We ran r²SCAN on Al substituting for Cu in chalcopyrite CuBSe2 (space group I-42d) (1 in 10) and found that its a-axis length is 5.358 Å, its c is 9.535 Å, its average distance from the dopant site to its 4 nearest neighbors is 2.445 Å and its relative change in mean atomic volume is 1.239 %.

We ran r²SCAN on ordered Ga0.25Al0.75P (space group Pmm2) and found that its a-axis length is 3.866 Å, its cell length b is 7.732 Å and its c is 5.466 Å.

We ran HSE on W incorporated on the vanadium sublattice in MgVO3 (space group Cmcm) (1 in 8) and found that its a-axis length is 5.270 Å, its cell length b is 10.13 Å, its c is 5.229 Å, its mean dopant–nearest-neighbour distance is 1.732 Å and its relative change in mean atomic volume is 1.020 %.

When In incorporated on the Ga sublattice in NiGa4Al (space group I4/mcm) (1 in 16) is calculated with r²SCAN, the a-axis length is 6.265 Å, the c is 9.704 Å, the average distance from the dopant site to its 9 nearest neighbors is 2.801 Å and the relative change in mean atomic volume is 2.044 %.

We ran r²SCAN on Cl incorporated on the Te sublattice in ordered Cd0.75Zn0.25S0.75Te0.25 (space group R3m) (1 in 4) and found that its a-axis length is 8.330 Å, its c is 10.36 Å, its average distance from the dopant site to its 4 nearest neighbors is 2.737 Å and its relative change in mean atomic volume is -0.418 %.

We ran r²SCAN on Mo substituting for Pt in PtAg3 (space group Pm-3m) (25% Mo) and found that its a-axis length is 4.077 Å, its average distance from the dopant site to its 12 nearest neighbors is 2.903 Å and its relative change in mean atomic volume is 1.881 %.

When Mg2Rh (space group Cmcm) is calculated with r²SCAN, the a-axis length is 3.206 Å, the cell length b is 13.60 Å and the c is 4.484 Å.

When Ta incorporated on the Nb sublattice (6-fold site) in CaNb3O6 (space group Immm) (1 in 12) is calculated with r²SCAN, the a-axis length is 6.669 Å, the cell length b is 7.088 Å, the c is 10.28 Å, the average distance from the dopant site to its 6 nearest neighbors is 2.057 Å and the relative change in mean atomic volume is -0.087 %.

We ran r²SCAN on Br substituting for Se in Hf4AlC2Se (space group P-6m2) (1 in 4) and found that its a-axis length is 3.347 Å, its c is 13.41 Å, its average distance from the dopant site to its 6 nearest neighbors is 2.801 Å and its relative change in mean atomic volume is 0.268 %.

When 1T-TiS2 (space group P-3m1) is calculated with r²SCAN+D3(BJ), the a-axis length is 3.403 Å, the c is 5.684 Å, the crystal density is 3.261 g/cm^3, the mean nearest-neighbour distance is 2.416 Å and the average interlayer spacing is 5.684 Å. In the lab, it shows a = 3.408, c = 5.701 Å (CdI2 type) and a density of 3.22 g/cm³ (293 K).

We ran r²SCAN on Hg incorporated on the Cd sublattice (site 1 of 4) in ordered Cd0.5Zn0.5S0.75Se0.25 (space group R3m) (1 in 12) and found that its a-axis length is 4.004 Å, its c is 80.10 Å, its average distance from the dopant site to its 4 nearest neighbors is 2.542 Å and its relative change in mean atomic volume is 0.100 %.

We ran HSE on Cs2Li3I5 (space group C2/m) and found that its a-axis length is 16.84 Å, its cell length b is 4.735 Å, its c is 11.04 Å, its crystal density is 3.840 g/cm^3, its mean nearest-neighbour distance is 2.997 Å and its β angle of the conventional unit cell is 115.2 degrees. As measured, Cs2Li3I5 (C2/m) has a = 16.668, b = 4.721, c = 10.987 Å (on the paper's own axes).

We ran HSE on C incorporated on the N sublattice (site 2 of 5) in AlN (space group R3m) (1 in 35) and found that its a-axis length is 3.102 Å, its c is 37.60 Å, its average distance from the dopant site to its 4 nearest neighbors is 1.967 Å and its relative change in mean atomic volume is 0.542 %.

We ran r²SCAN on LaY2ScIn4 (space group R-3m) and found that its a-axis length is 5.313 Å, its c is 26.24 Å, its crystal density is 6.376 g/cm^3, its mean nearest-neighbour distance is 3.166 Å and its minimum interatomic distance is 3.144 Å.

We ran r²SCAN on P incorporated on the S sublattice in ordered Mg0.25Hg0.75S (space group P-43m) (1 in 32) and found that its a-axis length is 5.859 Å, its average distance from the dopant site to its 4 nearest neighbors is 2.455 Å and its relative change in mean atomic volume is 0.027 %.

We ran r²SCAN+D3(BJ) on V8O19N (space group P1) and found that its a-axis length is 7.452 Å, its cell length b is 7.483 Å and its c is 7.538 Å.

When Na substituting for Li in LiSO3F (space group C2/m) (1 in 8) is calculated with r²SCAN+rVV10, the a-axis length is 8.386 Å, the cell length b is 7.630 Å, the c is 4.671 Å, the average distance from the dopant site to its 4 nearest neighbors is 2.237 Å and the relative change in mean atomic volume is 2.251 %.

When a substitutional Pd dopant in body-centered cubic W (1 in 32) is calculated with r²SCAN, the a-axis length is 3.167 Å, the average distance from the dopant site to its 8 nearest neighbors is 2.772 Å and the relative change in mean atomic volume is -0.104 %.

We ran r²SCAN on Ac2O3 (space group P-3m1) and found that its a-axis length is 4.095 Å and its c is 6.314 Å. Experimentally, it has a = 4.078 Å (hexagonal).

We ran HSE on rhombohedral BaTiO3 (space group R3m) and found that its a-axis length is 5.664 Å, its c is 6.984 Å, its crystal density is 5.987 g/cm^3, its mean nearest-neighbour distance is 2.037 Å and its avg. distance from Ba to its 12 NNs is 2.841 Å. When it is measured, a = 5.657, c = 6.957 Å (diffraction). When BaTiO3 (phase not stated) is measured, the density is 6.017 g/cm³ (annealed commercial powder, X-ray diffraction).

We ran GGA-PBEsol on Sb incorporated on the Al sublattice in MnAl (space group P4/mmm) (1 in 16) and found that its a-axis length is 2.728 Å, its c is 3.482 Å, its average distance from the dopant site to its 12 nearest neighbors is 2.688 Å and its relative change in mean atomic volume is 1.728 %.

When half-Heusler GdNiBi is calculated with GGA-PBEsol, the a-axis length is 6.427 Å. In experiments on it, a = 6.433 Å (polycrystal, powder X-ray diffraction).

When Te substituting for Ti in 1T-TiSe2 (space group P-3m1) (1 in 9) is calculated with r²SCAN+D3(BJ), the a-axis length is 3.605 Å, the c is 6.022 Å, the average distance from the dopant site to its 6 nearest neighbors is 2.701 Å and the relative change in mean atomic volume is 3.626 %.

When Mn substituting for Ir in Mg2IrAl3 (space group R-3m) (1 in 8) is calculated with r²SCAN, the a-axis length is 5.274 Å, the c is 12.46 Å, the average distance from the dopant site to its 6 nearest neighbors is 2.582 Å and the relative change in mean atomic volume is 0.502 %.

We ran r²SCAN on WMo6 (space group I4/mmm) and found that its a-axis length is 3.152 Å, its c is 22.08 Å, its crystal density is 11.50 g/cm^3, its mean nearest-neighbour distance is 2.730 Å and its minimum interatomic distance is 2.729 Å.

When sylvanite (AuAgTe4) is calculated with GGA-PBEsol, the a-axis length is 8.842 Å, the cell length b is 4.356 Å and the c is 10.09 Å. In experiments on it, b = 4.478 Å (X-ray structure refinement, on the paper's own axes).

When As incorporated on the S sublattice (site 4 of 4) in ordered W0.75Mo0.25SSe0.5Te0.5 (space group P3m1) (1 in 16) is calculated with r²SCAN+D3(BJ), the a-axis length is 3.289 Å, the c is 25.88 Å, the average distance from the dopant site to its 3 nearest neighbors is 2.546 Å and the relative change in mean atomic volume is -0.228 %.

When ordered Sn0.5Si1.5GeC (space group Pm) is calculated with r²SCAN, the a-axis length is 6.279 Å, the cell length b is 3.604 Å and the c is 12.00 Å.

When vanadium incorporated on the Mo sublattice in Cu2MoSe4 (space group I-42m) (1 in 5) is calculated with r²SCAN+rVV10, the a-axis length is 5.498 Å, the c is 10.67 Å, the average distance from the dopant site to its 4 nearest neighbors is 2.306 Å and the relative change in mean atomic volume is -0.703 %.

When B substituting for N in Ti2InN (space group P63/mmc) (1 in 8) is calculated with r²SCAN, the a-axis length is 3.104 Å, the c is 13.95 Å, the average distance from the dopant site to its 6 nearest neighbors is 2.149 Å and the relative change in mean atomic volume is 1.686 %.

When Cd incorporated on the Zn sublattice in Sc3ZnN2 (space group P6_3/mmc) (1 in 8) is calculated with r²SCAN, the a-axis length is 3.195 Å, the c is 19.55 Å, the average distance from the dopant site to its 12 nearest neighbors is 3.119 Å and the relative change in mean atomic volume is 0.723 %.

When Ba3SrTa2O9 (space group P-3m1) is calculated with r²SCAN, the a-axis length is 5.962 Å and the c is 7.572 Å. As measured, it has a = 5.95, c = 7.47 Å (powder).